{"compound": "TiTaNbC3", "space_group": "P-3m1", "system": "at 8 gigapascals", "method": "SevenNet-0 (machine-learned potential)", "mean atomic volume [Å³ per atom]": 11}
{"compound": "Ba3CoRhO6", "space_group": "C2/c", "method": "PBE+U", "mean atomic volume [Å³ per atom]": 15}
{"compound": "YAlN2", "space_group": "P4/mmm", "method": "rSCAN", "mean atomic volume [Å³ per atom]": 12}
{"compound": "Cu2O (copper(I) oxide)", "space_group": "Pn-3m", "method": "PBEsol", "mean atomic volume [Å³ per atom]": 13, "experiment": "volume = 12.97 Å³/atom (diffraction)"}
{"compound": "CrMnO3", "space_group": "R3", "method": "PET-OMat-S (machine-learned potential)", "mean atomic volume [Å³ per atom]": 11}
{"compound": "BaTiO3 (BTO)", "space_group": "I4/m", "system": "-2% equibiaxial strain in (001)", "method": "r²SCAN", "mean atomic volume [Å³ per atom]": 15, "experiment": "unstrained BaTiO3 (R3m): volume = 12.84 Å³/atom (diffraction)"}
{"compound": "HfTiSi2", "space_group": "Pmn21", "system": "-0.75% biaxial strain in the (001) plane", "method": "PBE", "mean atomic volume [Å³ per atom]": 16}
{"compound": "InGaO3", "space_group": "P63/mmc", "method": "PET-OMat-S (machine-learned potential)", "mean atomic volume [Å³ per atom]": 12, "experiment": "volume = 11.42 Å³/atom (diffraction)"}
{"compound": "CoCuAl", "space_group": "Pm", "method": "EAM (force field)", "mean atomic volume [Å³ per atom]": 14}
{"compound": "SnGe3", "space_group": "P3m1", "method": "PET-OMat-S (machine-learned potential)", "mean atomic volume [Å³ per atom]": 27}
{"compound": "spinel Y2CdS4", "space_group": "Fd-3m", "system": "+0.5% equibiaxial strain in (001)", "method": "PBEsol", "mean atomic volume [Å³ per atom]": 25}
{"compound": "GeSb2S2Te2", "space_group": "I-4m2", "method": "PBEsol", "mean atomic volume [Å³ per atom]": 26}
{"compound": "AuAg2Sn", "space_group": "Ama2", "method": "SevenNet-l3i5 (machine-learned potential)", "mean atomic volume [Å³ per atom]": 20}
{"compound": "HfTa2NbC4", "space_group": "Cm", "system": "-0.75% equibiaxial strain in (001)", "method": "PBEsol", "mean atomic volume [Å³ per atom]": 11}
{"compound": "ZnHgSeTe", "space_group": "P3m1", "method": "PBEsol", "mean atomic volume [Å³ per atom]": 28}
{"compound": "cubic PbTiO3", "space_group": "Pm-3m", "system": "started as Pmmm", "method": "PBEsol", "mean atomic volume [Å³ per atom]": 12, "experiment": "PbTiO3 (P4mm): volume = 12.66 Å³/atom (90 K, diffraction)"}
{"compound": "InAl2Bi3", "space_group": "P3m1", "method": "PBEsol", "mean atomic volume [Å³ per atom]": 34}
{"compound": "HfWO4", "space_group": "Cmmm", "system": "-1% uniaxial strain along [001]", "method": "PET-MAD-S 1.6 (machine-learned potential)", "mean atomic volume [Å³ per atom]": 12}
{"compound": "HgPbSSe", "space_group": "Pmm2", "method": "r²SCAN", "mean atomic volume [Å³ per atom]": 32}
{"compound": "MgZnO2", "space_group": "P3m1", "method": "PBE", "mean atomic volume [Å³ per atom]": 12}
{"compound": "Al5P2As3", "space_group": "Imm2", "method": "WC", "mean atomic volume [Å³ per atom]": 22}
{"compound": "GaIn4P4As", "space_group": "R3m", "method": "PBEsol", "mean atomic volume [Å³ per atom]": 25}
{"compound": "RuV2WO10", "space_group": "Pmn21", "system": "+3% equibiaxial strain in (001)", "method": "r²SCAN", "mean atomic volume [Å³ per atom]": 16}
{"compound": "Ba3Hf2TiO9", "space_group": "P-3m1", "method": "PBEsol", "mean atomic volume [Å³ per atom]": 14}
{"compound": "NiCoIn", "space_group": "P63/mmc", "system": "at 4 GPa", "method": "PBE", "mean atomic volume [Å³ per atom]": 14}
{"compound": "W4N3", "space_group": "I4/mmm", "system": "at 8 gigapascals", "method": "PBE", "mean atomic volume [Å³ per atom]": 11}
{"compound": "SrTiN2", "space_group": "P4/nmm", "method": "MACE-MPA-0+D3(BJ) (machine-learned potential)", "mean atomic volume [Å³ per atom]": 14}
{"compound": "MgCo3Cr8O16", "space_group": "P-4m2", "method": "PBE+U", "mean atomic volume [Å³ per atom]": 11}
{"compound": "Mg8S3Se3Te2", "space_group": "P3m1", "method": "PET-OMat-S (machine-learned potential)", "mean atomic volume [Å³ per atom]": 27}
{"compound": "ZrAgGe", "space_group": "I4/mmm", "system": "+0.5% [110] uniaxial strain", "method": "PBEsol", "mean atomic volume [Å³ per atom]": 18}
{"compound": "tetragonal perovskite calcium manganate", "method": "PBEsol", "mean atomic volume [Å³ per atom]": 10}
{"compound": "Ta3NbTi2C6", "space_group": "Pm", "system": "+2.25% equibiaxial strain in (001)", "method": "PBE", "mean atomic volume [Å³ per atom]": 11}